Computed values

AM05 run on Sc2MnAuC (space group P4/mmm), at 2 GPa (remark: not the ground state) finished: net moment = 0.44 μB per atom
GGA-PBEsol run on GaAl2As2Sb (space group I-4m2, #119) finished: lowest optical phonon at the zone centre (negative if imaginary) = 63.69 cm⁻¹
r²SCAN run on Ge3HfO8 (space group P2/m, #10) finished: shear modulus (Hill average) = 135.6 GPa, Young's modulus (Hill average) = 343.7 GPa, Poisson's ratio (Hill average) = 0.268, longitudinal speed of sound in a polycrystal = 7.711 km/s, transverse speed of sound in a polycrystal = 4.345 km/s
r2SCAN+SOC run on ZrScAg8 (space group P4/m, #83) finished: density of states within about 0.2 eV of the Fermi level = 0.230 states/eV per atom
DD-PBE0 run on Li2InAlS4 (space group I-4, #82) finished: calculated band gap = 4.60 eV
BEEF-vdW run on Cu2MnZrTe4 (space group Fmm2) finished: volume = 30.6 Å³ per atom
LDA run on ZrPtNi4 (space group F-43m, #216), P = 2.5 GPa finished: volume = 12.1 Å³ per atom
DD-RSH-CAM run on YTeH (space group P6_3/mmc, #194) finished: calculated band gap = 2.32 eV
r²SCAN run on Ru7Rh (space group Cmm2) finished: lattice constant a = 5.406 Å, lattice constant b = 8.539 Å, lattice constant c = 4.683 Å, density = 12.45 g/cm³, mean distance to the nearest neighbour = 2.638 Å
r²SCAN run on MnFe3Ni2Ge2 (space group Fmmm, #69) finished: density = 8.373 g/cm³, mean distance to the nearest neighbour = 2.512 Å, lattice constant a = 6.994 Å, lattice constant b = 7.213 Å, lattice constant c = 7.628 Å, mean distance from Mn to its 12 nearest neighbours = 2.575 Å
LDA run on AuCu5 (space group P-62m), on the lattice of AuZn5 finished: density of states within about 0.2 eV of the Fermi level = 0.323 states/eV per atom
HSE06 run on GaGeSb (space group R-3m, #166) finished: volume = 27.0 Å³ per atom
HSE06 run on tellurium (space group P3_121, #152), P = 1.5 GPa finished: calculated band gap = 0.58 eV [experiment: Te (P3121) at ambient pressure: band gap 0.33 eV (298 K)]
MACE-MPA-0 (machine-learned potential) run on AgInAu2Sn2 (space group R3m, #160) finished: energy of formation = -0.16 eV per atom
GGA-PBEsol run on RbTaAs2 (space group I-42d, #122) finished: calculated smallest direct gap = 0.502 eV
M11 run on GeSi5C6 (space group P-4m2) finished: calculated smallest direct gap = 7.048 eV
GGA-PBEsol run on In3GaP4 (space group Amm2, #38) finished: lowest optical phonon at the zone centre (negative if imaginary) = 52.69 cm⁻¹, mean lattice thermal conductivity at 300 K = 37.16 W/(m K), mean lattice thermal conductivity at 300 K with a single isotope of each element = 37.67 W/(m K)
LDA run on LaNi3Zn2 (space group Cmmm) finished: density of states within about 0.2 eV of the Fermi level = 0.641 states/eV per atom
GGA-PBEsol run on In5PAs3Sb (space group R3m, #160) finished: energy of formation = -0.15 eV per atom
rVV10 run on Pd3TeSe5 (space group P3m1, #156) finished: lowest optical phonon at the zone centre (negative if imaginary) = 32.66 cm⁻¹
r²SCAN run on tantalum(V) oxide (space group Cmmm, #65) finished: lowest optical phonon at the zone centre (negative if imaginary) = -33.78 cm⁻¹, mean electronic relative permittivity = 4.885, long-wavelength refractive index (mean over directions) = 2.210 [experiment: Ta2O5 (phase not stated): electronic permittivity 4.84 (from refractive index squared), refractive index 2.24 (single crystal, at 514.5 nm)]
GGA-PBEsol run on CaAs2 (space group P21/m) finished: bulk modulus = 50 GPa
GGA-PBEsol run on β-lead(IV) oxide, -1.5% uniaxial deformation along [100] (remark: without LO-TO splitting) finished: top optical phonon = 618 cm⁻¹ [experiment: unstrained PbO2 (P42/mnm): highest zone-centre phonon 653 cm⁻¹ (Raman)]
GW (G0W0 from HSE06) run on wurtzite boron phosphide (space group P6_3mc, #186) finished: calculated band gap = 1.89 eV [experiment: BP (adamantine, F-43m): band gap 2.0 eV (300 K)]
HSE06 run on RhCu2Al3 (space group P-3m1) finished: volume = 13.2 Å³ per atom
rSCAN run on SrMg2H6 (space group P-31m, #162), under biaxial strain of -2.25% in the (11-20) plane, other dimensions fixed finished: calculated band gap = 3.31 eV
r²SCAN run on CoCu2 (space group P-62m, #189) finished: density of states within about 0.2 eV of the Fermi level = 1.230 states/eV per atom, spin polarisation near the Fermi level = -73.49 %, largest spin moment on one atom = 1.829 μB
r²SCAN run on Rb2PdS2 (space group Immm, #71) finished: volume = 26.5 Å³ per atom
PET-MAD-S 1.6+D3(BJ) (machine-learned potential) run on CaBiSbF8 (space group Cm, #8) finished: lowest optical phonon at the zone centre (negative if imaginary) = 26.15 cm⁻¹
TM run on Au4SiP (space group R-3m) finished: energy of formation = 0.18 eV per atom
r²SCAN run on CsZnSbCl6 (space group P312, #149) finished: mean electronic relative permittivity = 2.971, long-wavelength refractive index (mean over directions) = 1.724, birefringence (extraordinary less ordinary index) = -0.188
rev-vdW-DF2 run on Tl2CdF4 (space group I4/mmm, #139) finished: energy of formation = -1.97 eV per atom